Calculated properties

In6P5As (#21), -2.4% biaxial strain in the (001) plane by DFT (PBE) -> lattice parameter a 5.852 angstrom, unit-cell edge length b 17.55 angstrom, unit cell dimension c 6.146 angstrom, volumetric mass density 4.833 g/cm3, nearest-neighbor distance averaged over all atoms 2.569 angstrom, distance from indium to the closest atom in its first coordination shell 2.562 angstrom
Ge3Si5C4 (#6), +1.6% biaxial strain in the (100) plane by r2SCAN meta-GGA -> lattice parameter a 4.806 angstrom, unit-cell edge length b 3.049 angstrom, unit cell dimension c 11.36 angstrom, volumetric mass density 4.058 g/cm3, nearest-neighbor distance averaged over all atoms 1.945 angstrom, distance from silicon to the closest atom in its first coordination shell 1.851 angstrom
AuHO (#39), -0.8% biaxial strain in the (100) plane by PBE+D3(BJ) (remark: doubtful) -> lattice parameter a 4.127 angstrom, unit-cell edge length b 6.457 angstrom, out-of-plane strain ε⊥ for the (100) orientation 0.746 %
ScCdInO4 (#160) by r2SCAN meta-GGA -> lattice parameter a 3.458 angstrom, unit cell dimension c 27.83 angstrom, volumetric mass density 5.810 g/cm3, nearest-neighbor distance averaged over all atoms 2.111 angstrom
ScMnNi4In2 (#166) by DFT (PBE) -> lattice parameter a 4.366 angstrom, unit cell dimension c 21.40 angstrom, volumetric mass density 7.957 g/cm3, nearest-neighbor distance averaged over all atoms 2.617 angstrom, distance from nickel to the closest atom in its first coordination shell 2.594 angstrom, distance from nickel to the furthest atom in its first coordination sphere 3.184 angstrom
SbGaSe2Te (R3m) by PBE+D3(BJ) -> lattice parameter a 4.001 angstrom, unit cell dimension c 27.72 angstrom, volumetric mass density 6.184 g/cm3, nearest-neighbor distance averaged over all atoms 2.764 angstrom
Ga2AlAs3 (#156), +2% uniaxial strain along [11-20] by DFT (PBEsol) -> lattice parameter a 4.024 angstrom, unit cell dimension c 9.812 angstrom, volumetric mass density 4.660 g/cm3, nearest-neighbor distance averaged over all atoms 2.462 angstrom, distance from gallium to the closest atom in its first coordination shell 2.462 angstrom, distance from gallium to the furthest atom in its first coordination sphere 2.482 angstrom
NaLaTi2O6 (#123) by DFT (PBEsol) -> lattice parameter a 3.851 angstrom, unit cell dimension c 7.793 angstrom, volumetric mass density 5.082 g/cm3, nearest-neighbor distance averaged over all atoms 2.077 angstrom
HfZrTi2Si4 (#6), +1% biaxial strain in the (010) plane by DFT (PBEsol) -> lattice parameter a 5.172 angstrom, unit-cell edge length b 3.666 angstrom, unit cell dimension c 6.734 angstrom, volumetric mass density 6.214 g/cm3, nearest-neighbor distance averaged over all atoms 2.525 angstrom, distance from zirconium to the closest atom in its first coordination shell 2.686 angstrom
Cs2MnS2 (#72) by DFT-LDA -> lattice parameter a 7.079 angstrom, unit-cell edge length b 13.53 angstrom, unit cell dimension c 6.273 angstrom, volumetric mass density 4.255 g/cm3, nearest-neighbor distance averaged over all atoms 2.796 angstrom [experiment: a = 7.589, b = 13.781, c = 6.414 Å (diffraction, on the paper's own axes)]
Sn2ZnO3 (#35), at 3 GPa by r2SCAN+D3(BJ) -> lattice parameter a 5.324 angstrom, unit-cell edge length b 15.98 angstrom, unit cell dimension c 4.390 angstrom, volumetric mass density 6.238 g/cm3, nearest-neighbor distance averaged over all atoms 2.059 angstrom, distance from tin to the closest atom in its first coordination shell 2.183 angstrom
HfO2 (#12) by r2SCAN meta-GGA -> lattice parameter a 13.07 angstrom, unit-cell edge length b 3.950 angstrom, unit cell dimension c 6.961 angstrom, volumetric mass density 8.138 g/cm3, nearest-neighbor distance averaged over all atoms 1.984 angstrom, β (conventional cell) 107.1 deg [experiment: HfO2 (phase not stated): density 10.108 g/cm³ (X-ray diffraction)]
TmMnB2 (#62) by DFT (PBE) -> lattice parameter a 5.313 angstrom, unit-cell edge length b 3.864 angstrom, unit cell dimension c 9.664 angstrom
BaPbSn2O6 (#123) by DFT (PBEsol) -> lattice parameter a 4.097 angstrom
La2ScAlO6 (#187) by DFT (PBEsol) -> lattice parameter a 3.724 angstrom, unit cell dimension c 11.73 angstrom, volumetric mass density 5.256 g/cm3, nearest-neighbor distance averaged over all atoms 2.043 angstrom
CoV3O7 (#148) by PBE+U -> lattice parameter a 7.825 angstrom, unit cell dimension c 14.83 angstrom
B4NP2As (#38), at 12 GPa by DFT (PBEsol) -> lattice parameter a 3.041 angstrom, unit-cell edge length b 6.118 angstrom, unit cell dimension c 8.601 angstrom, volumetric mass density 4.028 g/cm3, nearest-neighbor distance averaged over all atoms 1.757 angstrom, distance from arsenic to the closest atom in its first coordination shell 1.906 angstrom
BaPd2As2 (#123) by DFT (PBE) -> lattice parameter a 4.412 angstrom, unit cell dimension c 5.778 angstrom, volumetric mass density 7.383 g/cm3, nearest-neighbor distance averaged over all atoms 2.761 angstrom [experiment: a = 4.344, c = 5.754 Å (CeMg2Si2-type, primitive tetragonal, powder XRD)]
Mg3ZnS3Se (#25) by DFT (PBEsol) -> lattice parameter a 3.982 angstrom, unit-cell edge length b 8.038 angstrom, unit cell dimension c 5.615 angstrom, volumetric mass density 2.896 g/cm3, nearest-neighbor distance averaged over all atoms 2.408 angstrom, distance from sulfur to the closest atom in its first coordination shell 2.342 angstrom
Ag6MnO5 (#63) by PBE+U -> lattice parameter a 10.71 angstrom, unit-cell edge length b 6.140 angstrom, unit cell dimension c 10.59 angstrom
Hg (P6/mmm), -1.6% uniaxial strain along [0001] by r2SCAN meta-GGA -> lattice parameter a 5.464 angstrom, unit cell dimension c 3.152 angstrom, volumetric mass density 12.26 g/cm3, nearest-neighbor distance averaged over all atoms 3.152 angstrom, distance from mercury to the closest atom in its first coordination shell 3.152 angstrom, distance from mercury to the furthest atom in its first coordination sphere 3.526 angstrom [experiment: unstrained Hg (solid, R-3m): density 14.2 g/cm³ (solid)]
PbHfO2S (#123), at 9 GPa by DFT (PBE) -> lattice parameter a 4.061 angstrom, unit cell dimension c 5.012 angstrom, volumetric mass density 9.037 g/cm3, nearest-neighbor distance averaged over all atoms 2.294 angstrom, distance from hafnium to the closest atom in its first coordination shell 2.030 angstrom, distance from hafnium to the furthest atom in its first coordination sphere 2.030 angstrom
Na6ZnSn2 (#12), -2.4% biaxial strain in the (010) plane by r2SCAN meta-GGA -> lattice parameter a 9.761 angstrom, unit-cell edge length b 5.492 angstrom, unit cell dimension c 9.062 angstrom, volumetric mass density 3.042 g/cm3, nearest-neighbor distance averaged over all atoms 2.925 angstrom, distance from zinc to the closest atom in its first coordination shell 2.543 angstrom [experiment: Na6ZnSn2 (C2/m): a = 10.077, b = 5.473, c = 9.316 Å (single crystal, 293 K, single-crystal X-ray diffraction, on the paper's own axes)]
TaNb3N4 (#187), -1.5% uniaxial strain along [0001] by DFT (PBEsol) -> lattice parameter a 5.879 angstrom, unit cell dimension c 2.816 angstrom, volumetric mass density 10.16 g/cm3, nearest-neighbor distance averaged over all atoms 2.196 angstrom, distance from nitrogen to the closest atom in its first coordination shell 2.190 angstrom, distance from nitrogen to the furthest atom in its first coordination sphere 2.214 angstrom
La4Mn3Sb8 (#115) by DFT (PBE) -> lattice parameter a 4.411 angstrom, unit cell dimension c 21.23 angstrom
W2MoO9 (#65), +1.5% uniaxial strain along [001] by DFT (PBE) -> lattice parameter a 5.409 angstrom, unit-cell edge length b 16.22 angstrom, unit cell dimension c 3.886 angstrom, volumetric mass density 5.918 g/cm3, nearest-neighbor distance averaged over all atoms 1.918 angstrom, distance from oxygen to the closest atom in its first coordination shell 1.905 angstrom
Ga2SeS (P3m1), +1% uniaxial strain along [11-20] by PBE+D3(BJ) -> lattice parameter a 3.697 angstrom, unit cell dimension c 31.18 angstrom, volumetric mass density 4.480 g/cm3, nearest-neighbor distance averaged over all atoms 2.417 angstrom, distance from sulfur to the closest atom in its first coordination shell 2.378 angstrom, distance from sulfur to the furthest atom in its first coordination sphere 2.387 angstrom
Ba2ZrPbO6 (#225), +1.5% biaxial strain in the (111) plane by r2SCAN meta-GGA -> lattice parameter a 8.544 angstrom, volumetric mass density 7.128 g/cm3, nearest-neighbor distance averaged over all atoms 2.283 angstrom, distance from barium to the closest atom in its first coordination shell 2.990 angstrom, distance from barium to the furthest atom in its first coordination sphere 3.047 angstrom, out-of-plane strain ε⊥ for the (111) orientation -1.075 %
Li3CrAl2O6 (#14) by PBE+U -> lattice parameter a 5.053 angstrom, unit-cell edge length b 5.627 angstrom, unit cell dimension c 9.804 angstrom, β (conventional cell) 115.2 deg
CaMnSe2 (I41/amd) by DFT (PBE) -> lattice parameter a 8.038 angstrom, unit cell dimension c 11.42 angstrom, volumetric mass density 4.553 g/cm3, nearest-neighbor distance averaged over all atoms 2.795 angstrom
PdPb2 (I4/mcm), +3% uniaxial strain along [001] by r2SCAN meta-GGA -> lattice parameter a 6.873 angstrom, unit cell dimension c 6.084 angstrom, volumetric mass density 12.04 g/cm3, nearest-neighbor distance averaged over all atoms 2.984 angstrom, distance from lead to the closest atom in its first coordination shell 2.984 angstrom, distance from lead to the furthest atom in its first coordination sphere 3.794 angstrom [experiment: unstrained PdPb2 (CuAl2 type (C16), I4/mcm): a = 6.84, c = 5.82 Å]
WTi3Si4 (#25), -0.5% biaxial strain in the (010) plane by DFT (PBEsol) -> lattice parameter a 2.957 angstrom, unit-cell edge length b 8.151 angstrom, unit cell dimension c 4.790 angstrom, volumetric mass density 6.325 g/cm3, nearest-neighbor distance averaged over all atoms 2.611 angstrom, distance from silicon to the closest atom in its first coordination shell 2.596 angstrom